Al₃In₂PAs₄ (I4̄m2, #119) | EV93 | calculated minimum vertical band gap 1.513 eV
VCsBr₆ (C2/m, #12) | r²SCAN | calculated minimum vertical band gap 0.535 eV
layered antiperovskite Li7O2Br3 (I4/mmm) | HSE06 | calculated minimum vertical band gap 6.289 eV
4H-zinc monosulfide, uniaxially strained by +2.4% along [112̄0], zero transverse strain | r²SCAN | calculated minimum vertical band gap 2.603 eV [measured: unstrained ZnS (4H, P63mc): band gap = 3.85 eV]
Al₅Ga₃P₈ (R3m, #160) | r2SCAN0+SOC | calculated minimum vertical band gap 3.759 eV
lutetium vanadate (I4₁/a, #88), with the lattice vectors of ScVO₄ | DD-r2SCANH | calculated minimum vertical band gap 4.778 eV [measured: unstrained LuVO4 (I41/amd): band gap = 3.87 eV (luminescence excitation spectra)]
InGa6P7 (I-4m2) | HISS | calculated minimum vertical band gap 2.475 eV
BiAlCdSe (R3m, #160) | HSE06 | calculated minimum vertical band gap 0.356 eV